Simulation summary

With r2SCAN+rVV10, we obtain for V7SbO20 (P4/n) a mass density of 3.99 g cm⁻³, an energy relative to the most stable decomposition products of 41 meV per atom and a cohesive energy of 5.71 eV atom⁻¹.
Calculations on orthorhombic GeSi7C8 (No. 25) with DFT-r2SCAN yield a heat of formation of -0.2 eV atom⁻¹.
Calculations on monoclinic Zn2Mn2GeO8 (No. 12) with DFT-r2SCAN yield a maximum local moment m_max of 2.44 Bohr magnetons, a spontaneous magnetization of 0.00 T and an energetic preference for ferromagnetism over the lowest-lying alternative ordering of -14 meV per magnetic atom.
Calculations on monoclinic SmSbS3 (No. 14) with DFT-r2SCAN yield a heat of formation of -1.3 eV atom⁻¹.
With r2SCAN+rVV10, we obtain for a (10-1) slab of triclinic (C2H6)(CH4)(HCl)2(PBrF2) (No. 1) (remark: perhaps lowered by a distortion) a specific surface energy of 0.1 J/m^2.
With Boltzmann equation in r2SCAN+rVV10, we obtain for wurtzite InAs (No. 186) a wave-like tunneling fraction of the lattice thermal conductivity at room temperature from the Boltzmann transport equation with r2SCAN of 0.21 %, a max-to-min anisotropy ratio of the phonon thermal conductivity at room temperature from r²SCAN BTE calculations of 1.04, a smallest principal value of the lattice thermal conductivity tensor at room temperature from the Boltzmann transport equation with r²SCAN of 24.11 W m⁻¹ K⁻¹, an average phonon linewidth-to-frequency ratio at room temperature from the Boltzmann transport equation with r2SCAN of 1.04 % and a mean phonon thermal conductivity κph at room temperature calculated using r2SCAN with van der Waals corrections of 24.4 W m⁻¹ K⁻¹. When InAs (P63mc) is measured, the thermal conductivity is 14 W/(m K) (nanostructure, 70 nm, along c, 295 K, 3-omega on suspended single nanowires).
Calculations on tetragonal BaCuF4 (No. 140) with r2SCAN+U yield a volume per atom of 16 A^3/atom. In the lab, BaCuF4 (Cmc21) shows a volume of 14.46 Å³/atom (diffraction).
With r2SCAN+rVV10, we obtain for rhombohedral KAcS2 (No. 166) a net magnetic moment μ of 0.0 μB/atom.
With DFT-HSE06, we obtain for monoclinic Cs2Cu3SnF12 (No. 14) a computed band gap of 4.9 eV.
With r2SCAN+rVV10, we obtain for hexagonal Re2Os3Ag (No. 187) a bulk modulus B of 311 GPa.
Calculations on the (100) surface of Cu3AgP8 (P1) with DFT-r2SCAN yield a specific surface energy of 0.5 J/m^2.
Calculations on triclinic FeAlV2O8 (No. 2) with r2SCAN+U yield a heat of formation of -2.4 eV atom⁻¹.
Calculations on LaTaO4 (Pca21) with DFT-r2SCAN yield a volume per atom of 14 A^3/atom. When LaTaO4 (Cmc21) is measured, the volume is 13.63 Å³/atom (diffraction).
With r2SCAN+rVV10, we obtain for cubic Cu3GeS4 (No. 215) a shear modulus of 34 GPa and a modulus of elasticity in tension of 91 GPa.
Calculations on a (110) slab of tetragonal InSnS2 (No. 123) with r2SCAN+rVV10 yield a workfunction of 4.1 eV.
Calculations on monoclinic Ca6RuBi2 (No. 14) with DFT-HSE06 yield a computed band gap of 0.0 eV.
Calculations on trigonal RbNaSn2Sb2 (No. 156) with r2SCAN+rVV10 yield a heat of formation of -0.4 eV atom⁻¹.
Calculations on tetragonal PbHgTi2O6 (No. 137) with r2SCAN+rVV10 yield a heat of formation of -2.4 eV atom⁻¹.
Calculations on the (01-15) surface of Sn2P2S6 (R-3) with r2SCAN+rVV10 yield a specific surface energy of 0.2 J/m^2.
Calculations on Lu2MgO4 (Fd-3m) with DFT-r2SCAN yield a mass density of 7.70 g cm⁻³, an energy relative to the most stable decomposition products of 135 meV per atom and a cohesive energy of 6.58 eV atom⁻¹.
Calculations on Hf2ZrB2C2 (R3m) with DFT-r2SCAN yield a heat of formation of -1.0 eV atom⁻¹.
Calculations on orthorhombic KMgHF2 (No. 51) with r2SCAN+rVV10 yield a heat of formation of -2.5 eV atom⁻¹.
With DFT-r2SCAN, we obtain for a (0001) slab of hexagonal YHfTaB6 (No. 183) a specific surface energy of 2.7 J/m^2.
Calculations on tetragonal Rb4SnO4 (No. 114) with DFT-r2SCAN yield a volume per atom of 22 A^3/atom. As measured, Rb4SnO4 (P-1) has a volume of 22.45 Å³/atom (293 K, diffraction).
Calculations on BaBi6O (P-3m1) with DFT-r2SCAN (remark: with spin-orbit coupling) yield an energy relative to the most stable decomposition products of 56 meV per atom.
Calculations on a (121) slab of tetragonal HgAl2SiSb4 (No. 82) with DFT-r2SCAN yield a specific surface energy of 0.5 J/m^2.
Calculations on tetragonal NbV2O3 (No. 123) with DFT-r2SCAN yield a hyperbolic bandwidth of 0.00 eV, a CIELAB chroma C*ab of 6, a color coordinate L* of 77, an a* (CIE 1976 L*a*b*) of -1, a b* value of 5 and a smallest principal value of ħω_p of 2.59 eV.
With r2SCAN+rVV10, we obtain for a (001) slab of orthorhombic WMo2Se2S4 (No. 63) a specific surface energy of 0.2 J/m^2.
Calculations on Te7S2 (C2) (temperature: 300, bands: hse06, carriers: electrons, doping: 19) with strained cells' levels (r2SCAN, without spin-orbit coupling) yield a deformation potential Ξ of the conduction band of 2.3 eV.
Calculations on Sb4TeSe5 (R-3m) with r2SCAN+rVV10 yield a shear modulus of 22 GPa and a modulus of elasticity in tension of 54 GPa.
Calculations on a (201) slab of tetragonal CaSn4Te5 (No. 123) with r2SCAN+rVV10 yield a specific surface energy of 0.4 J/m^2.
Calculations on cubic ScCu2Al (No. 225) with DFT-r2SCAN yield a shear modulus of 57 GPa and a modulus of elasticity in tension of 148 GPa.